Calculated properties

| Crystal | Space group | Case | measured | Theory | Net magnetic moment [μB/atom] |
|---|---|---|---|---|---|
| Cr2 La1 Li1 O6 | Pmc2_1 | - | - | PBE+U | 0.40 |
| ilmenite-type manganese metastannate | R-3 | - | - | HSE | 0.00 |
| Mg1 O4 Sr1 V1 | I4mm | 10 GPa | - | GGA-PBE | 0.12 |
| hexagonal iron monogermanide | - | shear strain of +1.2% between the [0001] and [1-100] directions | unstrained FeGe (cubic B20, P213): saturation moment per atom 0.5 μB | GGA-PBEsol | 0.64 |
| Co3 Li2 O8 Sb1 | R-3m | - | - | PBE+U | 0.00 |
| Cu1 Se1 Te1 V1 | Pmm2 | - | - | WC | 0.50 |
| Fe1 O2 Sr1 | P4/mmm | ferromagnetic configuration | - | GGA-PBE | 0.79 |
| Co1 Cu2 In3 | P4mm | 1.5 GPa | - | GGA-PBE | 0.13 |
| B1 Co3 V1 Y1 | P6/mmm | - | - | GGA-PBE | 0.00 |
| Fe2 O1 S1 | R-3m | same cell size and shape as Co2OS | - | GGA-PBEsol | 0.00 |
| L10 NiFe | - | - | NiFe (alloy, Fm-3m): saturation moment per atom 1.64 μB (magnetic induction) | GGA-PBE | 1.64 |
| Mn3 O1 Pt1 | P-4m2 | - | - | GGA-PBEsol | 0.00 |